DFT results

[HSE06] KMgCrBr6 [P-31c]: calculated E_gap = 3.3 eV
[r2SCAN+rVV10] CaSe2 [C2/c]: VB1–VB2 splitting = 0.32 eV
[r2SCAN+rVV10] Rb3La3NpSe8 [R-3m]: number of electrons in occupied 4p states per Rb atom = 6.0, barycentre of the filled part of the Rb 4p band referenced to the valence band edge Ev = -10.28 eV, number of electrons in occupied 5d states per La atom = 1.7, number of electrons in occupied 4f states per La atom = 0.2, barycentre of the filled part of the La 4f band referenced to the valence band edge Ev = -0.86 eV, number of electrons in occupied 6d states per Np atom = 2.3
[r2SCAN shifted to the HSE06 gap] CeTh3S8 [I4/mmm]: calculated absorption onset energy minus bandgap = 0.17 eV, direct absorption onset at α = 10 μm⁻¹ = 2.05 eV, α at 589 nm (direct transitions only) = 15 per μm, ideal PCE at 0.5 μm absorber thickness (direct transitions only) = 22.3 %
[r²SCAN] V14WFe [Cmmm]: site-resolved magnetic moment (W) = -0.15 μB, site-resolved magnetic moment (Fe) = -1.76 μB
[r²SCAN] LaScPd4 [Cmcm]: intraband plasma frequency = 2.69 eV, Fermi velocity vF (rms) = 3.75 ×10⁵ m/s, ρλ = 29.5 ×10⁻¹⁶ Ω m², ħω_p,min = 2.48 eV, maximum plasma frequency = 2.94 eV, ρ0λ along the best axis = 22.6 ×10⁻¹⁶ Ω m²
[r2SCAN + spin-orbit coupling] Na2SrCeS4 [P2/m]: valence-band spin-splitting energy = 0.00 meV, valence-band linear Rashba/Dresselhaus spin-splitting coefficient = 0.00 eV Å, conduction-band spin splitting = 0.00 meV, SOC-induced spin-splitting parameter α (conduction band) = 0.00 eV Å
[r²SCAN] SrCa2AsN [P4/mmm]: B/G = 1.20, speed of longitudinal sound waves = 5.89 km/s, transverse acoustic velocity = 3.70 km/s, average sound velocity = 4.08 km/s, θ_Debye = 427 K, amorphous limit of the lattice thermal conductivity = 0.92 W/(m K)
[r²SCAN] MgHf2Nb [P4/mmm]: ħω_p (intraband, unscreened) = 4.45 eV, smallest principal value of unscreened ħω_p = 3.83 eV, lowest plasmon frequency = 16.39 eV, solar absorptance of an opaque sample = 43 %, daylight transmission at 10 nm thickness = 25 %, width of the photon-energy range with hyperbolic dispersion = 0.00 eV
[r²SCAN] Ni5Zn4Al [P4/mmm]: shear modulus μ = 63.1 GPa, E-modulus = 169 GPa, Poisson's ratio ν = 0.34, crystal density = 8.32 g/cc, bulk modulus −V(∂P/∂V) = 171 GPa, elastic anisotropy index Aᵁ = 4.8
[r²SCAN] La2RhIn8 [P4/mmm] (remark: metallic, and in good metals electrons carry most of the heat): Wiedemann–Franz electronic thermal conductivity at 300 K = 35 W/(m K), B/G = 1.76, speed of longitudinal sound waves = 3.84 km/s, transverse acoustic velocity = 2.18 km/s, average sound velocity = 2.42 km/s, θ_Debye = 246 K, amorphous limit of the lattice thermal conductivity = 0.53 W/(m K)
[r2SCAN+rVV10] YSb4Te7 [P-3m1]: mean Bader effective charge QB of Y = 1.78 e, mean Bader effective charge QB of Sb = 0.55 e, mean Bader effective charge QB of Te = -0.57 e
[r²SCAN] LaCo3Ge2 [P6_3/mmc]: CIELAB lightness L* = 75, color coordinate a* = 3, CIE 1976 b* coordinate = 3, CIELAB chroma C* = 4
[r²SCAN] TiNi3Al2 [P-3m1]: partial DOS of Ti 3d states at EF per eV and Ti atom = 0.94, partial DOS of Ni 3d states at EF per eV and Ni atom = 0.52, partial DOS of Al 3p states at EF per eV and Al atom = 0.25
[r2SCAN+rVV10] Na2Pt(OH)6 [P-3]: number of electrons in occupied 5d states per Pt atom = 7.7, barycentre of the filled part of the Pt 5d band referenced to the valence band edge Ev = -3.16 eV, number of electrons in occupied 2p states per O atom = 5.0, barycentre of the filled part of the O 2p band referenced to the valence band edge Ev = -3.60 eV, number of electrons in occupied 1s states per H atom = 0.3, barycentre of the filled part of the H 1s band referenced to the valence band edge Ev = -6.22 eV
[r2SCAN+rVV10] C8H8O3 [Cc]: mean atoms-in-molecules (AIM) basin volume for C = 9.6 Å^3, mean atoms-in-molecules (AIM) basin volume for H = 5.6 Å^3, mean atoms-in-molecules (AIM) basin volume for O = 16.3 Å^3
[r2SCAN+rVV10] GdNb6Cl18 [R-3]: site-resolved magnetic moment (Gd) = 6.95 μB, site-resolved magnetic moment (Nb) = 0.07 μB
[HSE06] Li2O2 [Pnma]: calculated smallest direct gap = 5.30 eV, calculated SOC-corrected band gap = 4.29 eV; vs experiment: Li2O2 (P63/mmc): optical gap = 3.0 eV (powder, 295 K, UV/Vis diffuse reflectance)
[r²SCAN] V3Cr2Fe [P4/mmm]: mean Bader effective charge QB of V = 0.57 e, mean Bader effective charge QB of Cr = -0.41 e, mean Bader effective charge QB of Fe = -0.87 e
[r2SCAN + spin-orbit coupling] fluorite CdF2: valence-band spin-splitting energy = 0.00 meV, valence-band linear Rashba/Dresselhaus spin-splitting coefficient = 0.00 eV Å, conduction-band spin splitting = 0.00 meV, SOC-induced spin-splitting parameter α (conduction band) = 0.00 eV Å
[r²SCAN] Ba12Au6Al [Im-3]: smallest gold–gold separation d_min = 2.92 Å, shortest Ba–Au distance = 3.23 Å, shortest Ba–Al distance = 4.05 Å
[r2SCAN+rVV10] Ba3SbO [Cmcm]: number of electrons in occupied 5p states per Ba atom = 5.9, EF-referenced center of mass of the occupied Ba 5p partial DOS = -14.14 eV, number of electrons in occupied 5s states per Sb atom = 1.8, EF-referenced center of mass of the occupied Sb 5s partial DOS = -8.67 eV, number of electrons in occupied 5p states per Sb atom = 4.8, EF-referenced center of mass of the occupied Sb 5p partial DOS = -1.86 eV
[r²SCAN] TiAl [Pmma]: elastic stiffness C44 = 10.3 GPa, elastic stiffness C55 = 71.3 GPa, elastic stiffness C66 = 89.3 GPa
[r²SCAN] Ag3Zn2F8 [C2/m]: B/G = 2.70, speed of longitudinal sound waves = 2.86 km/s, transverse acoustic velocity = 1.43 km/s, average sound velocity = 1.60 km/s, θ_Debye = 196 K, amorphous limit of the lattice thermal conductivity = 0.54 W/(m K)
[r²SCAN] Sc6C2O2N [C2/m]: mean Bader effective charge QB of Sc = 1.67 e, mean Bader effective charge QB of C = -2.21 e, mean Bader effective charge QB of O = -1.53 e, mean Bader effective charge QB of N = -1.94 e
[r2SCAN+U+rVV10 shifted to the HSE06 gap] CsCoMnCl6 [C2]: calculated absorption onset energy minus bandgap = 0.01 eV, direct absorption onset at α = 10 μm⁻¹ = 2.33 eV, α at 589 nm (direct transitions only) = 1.4 per μm, ideal PCE at 0.5 μm absorber thickness (direct transitions only) = 21.4 %
[r²SCAN] Y2ZnGe2 [C2/m]: partial DOS of Y 4d states at EF per eV and Y atom = 0.52, partial DOS of Zn 3d states at EF per eV and Zn atom = 0.016, partial DOS of Ge 4s states at EF per eV and Ge atom = 0.019, partial DOS of Ge 4p states at EF per eV and Ge atom = 0.21
[r²SCAN] AuTc(PO4)2 [P-1]: mean atoms-in-molecules (AIM) basin volume for Au = 22.5 Å^3, mean atoms-in-molecules (AIM) basin volume for Tc = 10.4 Å^3, mean atoms-in-molecules (AIM) basin volume for P = 2.8 Å^3, mean atoms-in-molecules (AIM) basin volume for O = 14.4 Å^3
[r²SCAN] Sc3NTe3 [P21/c]: effective mass of electrons at an angle of 6° to the normal of the ab plane = 0.73 m₀, effective mass of electrons at an angle of 6° to the crystallographic a axis = 1.5 m₀, electron effective mass along b = 2.8 m₀
[r2SCAN+U] SrCr3O(PO4)3 [P2_1/m]: mh* (∥ b) = 3.3 m₀
[r2SCAN+rVV10] RbK2NaCl4 [Cmcm]: mean Bader effective charge QB of Rb = 0.87 e, mean Bader effective charge QB of K = 0.85 e, mean Bader effective charge QB of Na = 0.86 e, mean Bader effective charge QB of Cl = -0.86 e
[r²SCAN] Ag3Ge5P6 [I-43m]: number of electrons in occupied 4d states per Ag atom = 9.8, barycentre of the filled part of the Ag 4d band referenced to the valence band edge Ev = -4.42 eV, number of electrons in occupied 4s states per Ge atom = 1.4, barycentre of the filled part of the Ge 4s band referenced to the valence band edge Ev = -9.10 eV, number of electrons in occupied 4p states per Ge atom = 2.5, number of electrons in occupied 3p states per P atom = 3.6